{"compound": "In7Al2Ni6", "space_group": "R3", "method": "DFT-LDA", "remark": "doubtful: it includes the strain energy of another functional's geometry", "energy of mixing from Ni2In3 and Ni2Al3 in the P-3m1 structure [meV/atom]": 40.93}
{"compound": "AlGaO3", "space_group": "R3m", "method": "rev-vdW-DF2", "computed smallest direct gap [eV]": 1.933, "lab value": "AlGaO3 (alloy, R-3c): band gap 6.45 eV (film, XPS energy-loss onset)"}
{"compound": "SnGe3Sb4", "space_group": "P-3m1", "method": "GGA-PBE", "volume [Å³/atom]": 26}
{"compound": "(001)-oriented Fe2Mn surface", "space_group": "Fmmm", "system": "film thickness 5.9 Å", "method": "PET-OMat-S (machine-learned potential)", "surface energy [J/m2]": 2.5}